Calculated properties

We ran r2SCAN on Ba3Pb2Fe4O11 (space group I4/mmm) and found that its volume per atom is 15 A^3/atom.

When Mn6Co4Al5 (space group I4/mmm) is calculated with r2SCAN, the volume per atom is 12 A^3/atom.

When MnCo4Be (space group P4/nmm) is calculated with r2SCAN, the volume per atom is 11 A^3/atom.

We ran r2SCAN on rock-salt LiCl and found that its volume per atom is 17 A^3/atom. Measurements on LiCl (Fm-3m) find a volume of 17.00 Å³/atom (diffraction).

When Co5Si2 (space group P-3m1) is calculated with r2SCAN, the volume per atom is 11 A^3/atom.

We ran r2SCAN on tetragonal LiMn2O4 and found that its volume per atom is 10 A^3/atom. When LiMn2O4 (Fd-3m) is measured, the volume is 10.02 Å³/atom (diffraction).

When Li2BaCl4 (space group I422) is calculated with r2SCAN, the volume per atom is 25 A^3/atom.

We ran r2SCAN on KFeS2 (space group I-4m2) and found that its volume per atom is 22 A^3/atom. In experiments on KFeS2 (C2/c), the volume is 24.80 Å³/atom (diffraction).

When Ac2Co15Br2 (space group P-3) is calculated with r2SCAN, the volume per atom is 17 A^3/atom.

We ran r2SCAN on Zn2Co3Se5 (space group I-4m2) and found that its volume per atom is 22 A^3/atom.

We ran r2SCAN on Mn2VAl (space group Fm-3m) and found that its volume per atom is 14 A^3/atom.

We ran r²SCAN+U on high-temperature tetragonal La2NiO4 and found that its volume per atom is 14 A^3/atom. Experimentally, La2NiO4 (I4/mmm) has a volume of 13.61 Å³/atom (diffraction).

We ran r2SCAN on BaFeN2 (space group I-42d) and found that its volume per atom is 15 A^3/atom.